Computed values

DD-RSH-CAM with spin-orbit coupling run on PbSi3O8 (space group P3221) finished: calculated band gap = 6.26 eV
r²SCANh run on ZnAlAsS (space group R3m) finished: calculated band gap = 2.38 eV
DD-RSH-CAM run on Ca3V2O8 (space group C2/m) finished: calculated band gap = 6.92 eV [observed: Ca3V2O8 (R3c): band gap 3.55 eV (powder, UV-vis diffuse reflectance)]
r2SCAN run on SrMnSbF (space group P4/nmm) finished: calculated band gap = 0.89 eV
PBE0 run on MgO (space group Pm-3m) finished: calculated band gap = 4.97 eV [observed: MgO (Fm-3m): band gap 7.83 eV]
HSE06 run on Mg2ZnN2 (space group I4/mmm) finished: calculated band gap = 1.33 eV
HSE06 run on Zn2Si2As3P (space group C2) finished: calculated band gap = 1.77 eV
HSE06 run on Cs3YF6 (space group I4/mmm) finished: calculated band gap = 7.31 eV